DFT results

cubic Ti-Co-Cu-Zn compound TiCoCuZn (F-43m) / PBEsol+DMFT / long-time d-shell moment in the paramagnet (maximum over sites) 0.503 μ_B / max. instantaneous d moment 1.660 μ_B / mass enhancement factor 1.615
rhombohedral Mn-Ir-Al compound MnIr2Al4 (R-3m) / HSE12s / calculated band gap Eg 0.00 eV
orthorhombic C10H6As4O4 (Fmmm), biaxially strained by +1.2% in the (001) plane / DFT (r2SCAN) / DOS near EF (about ±0.4 eV) 0.052 states/eV per atom
monoclinic hafnium tantalum vanadium sulfide HfTa2VS8 (P2/m) / r²SCAN+D3(BJ) / calculated band gap Eg 0.00 eV
orthorhombic Ba3Sr3Zn2CdGa3 (Imm2) / DFT (r2SCAN) / density 4.841 g cm⁻³ / average nearest-neighbor distance 3.451 Å / unit-cell edge length a 5.670 Å / lattice parameter b 16.98 Å / cell length c 8.034 Å / mean Ga-site bond distance (CN = 8) 3.473 Å
tetragonal Zr2PtSiGe (I4/m) / DFT (r2SCAN) / E_form -0.99 eV/atom
Cd3Zn2Te5 (Cm), -0.8% biaxial strain in the (100) plane / hybrid DFT (HSE06) (remark: doubtful: the k-mesh, or the interpolation on it, may be too coarse) / calculated direct band gap 1.722 eV [measured: Zn0.40Cd0.60Te (alloy, F-43m): band gap = 1.84 eV (film, 4.5 K, exciton photoluminescence plus binding energy)]
rhombohedral gold indium selenide AuInSe2 (R-3m) / hybrid DFT (HSE06) / average volume per atom 27.7 Å^3/atom
GeBi2Te4 (R-3m) / r²SCAN+rVV10 / E_form -0.19 eV/atom [measured: formation enthalpy = -114 kJ/mol]
BaNa2GeSSe3 (Cm), +1% biaxial strain in the (001) plane / DFT (r2SCAN) / mh* (harmonic average over directions) 1.077 m₀ / E(ε) − E(0) 0.730 meV/atom / average of the two in-plane principal stresses (tension taken as positive) 0.564 GPa
cubic lutetium copper sulfide LuCu6S8 (Fm-3m) / SevenNet-l3i5 (machine-learned potential) (remark: without LO-TO splitting) / maximum zone-center phonon frequency (no LO-TO splitting) 293 cm-1
tetragonal titanium tantalum antimonide Ti5TaSb2 (P-4m2) / MACE-MPA-0 (machine-learned potential) / E_form -0.37 eV/atom
MgAgAlSe3 (Cm), -3% uniaxial strain along [010] / DFT (r2SCAN) / effective mass of electrons 0.18 m₀
tetragonal Ga5As2P3 (I-4m2) / PET-MAD-S 1.6 (machine-learned potential) / average volume per atom 21.2 Å^3/atom
wurtzite InSb (P63mc), +3.38% shear strain between [11-20] and [0001] / DFT (r2SCAN) / E(ε) − E(0) 2.135 meV/atom / shearing stress 0.587 GPa
tetragonal strontium magnesium germanide SrMg4Ge3 (P4/mmm) / DFT (PBEsol) / calculated band gap Eg 0.00 eV
AgAuB2S4 (I-4) / HSE12 / calculated direct band gap 3.283 eV
monoclinic tin platinum selenide SnPt2Se6 (C2/m), +0.5% uniaxial strain parallel to [010] / rev-vdW-DF2 / calculated band gap Eg 0.28 eV
orthorhombic Co-Pt-Ni-Al compound Co2Pt2NiAl5 (Amm2), +2.4% uniaxial strain parallel to [010] / DFT (PBEsol) / calculated band gap Eg 0.00 eV
orthorhombic Cu2ZnSiTe2Se2 (Fmm2), P = 8 GPa / DFT (LDA) / average volume per atom 21.2 Å^3/atom
TlIBr6 (P-1) / WC (remark: doubtful: it includes the strain energy of another functional's geometry) / E_form -0.41 eV/atom
Hf2FeN (P63/mmc), on the lattice of Hf2GaN / PBEsol+SOC / DOS near EF (about ±0.2 eV) 0.607 states/eV per atom / highest spin moment of any atom 1.640 μ_B / highest atom-resolved orbital moment mL in absolute value 0.065 μ_B
monoclinic Fe-Co-Pd compound FeCo4Pd8 (C2/m), P = 8 GPa / DFT (PBEsol) / average volume per atom 12.8 Å^3/atom
chalcopyrite AgInSe2 (I-42d) / GW (G0W0@HSE06) / calculated direct band gap 0.988 eV / median photon energy hν for optical transitions 5.179 eV [measured: band gap = 1.2 eV]
tetragonal Ta-Rh-Ni-Zn compound TaRhNiZn (I-4m2), fixed TaRhPtZn cell / DFT (r2SCAN) / average nearest-neighbor distance 2.735 Å / mean Ni-site bond distance (CN = 12) 2.763 Å
Al3SbO7 (R3m) / DFT (PBEsol) (remark: without LO-TO splitting) / maximum zone-center phonon frequency (no LO-TO splitting) 918 cm-1
monoclinic GaAl5P4As2 (Cm), biaxially strained by +2% in the (001) plane / HSE06@PBE / calculated direct band gap 2.103 eV
tetragonal cesium beryllium arsenide CsBe4As3 (P4/mmm), +1.5% uniaxial strain parallel to [001] / hybrid DFT (HSE06) / calculated direct band gap 1.382 eV / mh* (harmonic average over directions) 0.273 m₀ / E(ε) − E(0) 0.911 meV/atom / stress along the uniaxial loading direction (positive for tension) 1.043 GPa
Lu3CuO6 (P-1), +1.5% uniaxial strain along [010] / DFT (PBEsol) / effective mass of electrons 1.83 m₀
cubic Ba2ZnSeO6 (Fm-3m) / hybrid DFT (HSE06) / calculated direct band gap 1.415 eV
monoclinic Rb2K2AuBr2Cl (P2/m), biaxially strained by +3.6% in the (001) plane / hybrid DFT (HSE06) / unit-cell edge length a 8.634 Å / lattice parameter b 4.954 Å / cell length c 8.125 Å / density 3.283 g cm⁻³ / average nearest-neighbor distance 3.408 Å / d_min(K–first shell) 3.391 Å
monoclinic platinum diselenide (P21/c) / hybrid DFT (HSE06) / calculated direct band gap 1.983 eV